formula & symmetry & case & method & result & experiment \\
\hline
TiSe$_{5}$ & #63 & - & r2SCAN+D4 & transmittance of daylight through a film 10 nm thick 38 %; width of the hyperbolic range of photon energy 0.00 eV; chroma C* 9; lightness L* 73; redness a* 3; yellowness b* 8 & - \\
BaSr$_{3}$Zr$_{4}$O$_{12}$ & #107 & - & r2SCANh & computed band gap with spin-orbit coupling 4.66 eV; density 5.60 g/cm³; energy above competing phases 26 meV/atom & - \\
TiVMoSe$_{4}$ & #8 & - & r2SCAN & largest atomic moment 2.01 μB; magnetisation 0.00 T; lead of parallel spins over the best other order -59 meV per magnetic atom & - \\
Sr$_{5}$CaO$_{6}$ & #12 & (131) face & r2SCAN & semilocal ionisation energy 4.02 eV; semilocal electron affinity 0.19 eV & - \\
M′-type neodymium tantalate & - & - & r2SCAN & bulk modulus 159 GPa & - \\
C14 HfFe$_{2}$ & #194 & - & phonons alone in PBEsol, with the spins held in order, at 300 K & phonon-limited mean free path of electrons at 300 K 3.7 nm; phonon-limited resistivity at 300 K 48.90 μΩ cm & - \\
Cu3(AsO4)2 & P-1 & - & r2SCAN+U & volume 11.8 Å³/atom & Cu3(AsO4)2 (P21/c): volume 11.37 Å³/atom (diffraction) \\
Ba$_{6}$Bi$_{6}$O$_{17}$ & #71 & - & r2SCAN & volume 17.3 Å³/atom & - \\
HoRuSi$_{2}$ & #11 & - & anisotropic Eliashberg theory in r2SCAN & superconducting temperature by anisotropic Eliashberg theory in r2SCAN, with any correction for spin-orbit coupling 0.8 K & - \\
Sc$_{6}$Ni$_{2}$N & #14 & (10$\bar{3}$) face, non-spin-polarized & r2SCAN & work function 3.44 eV & - \\
Hg$_{2}$Ge$_{2}$AsP$_{3}$ & #5 & - & r2SCAN+rVV10 & volume 22.8 Å³/atom & - \\
Sc3AlSi2 & Cmcm & - & r2SCAN & volume 19.1 Å³/atom & - \\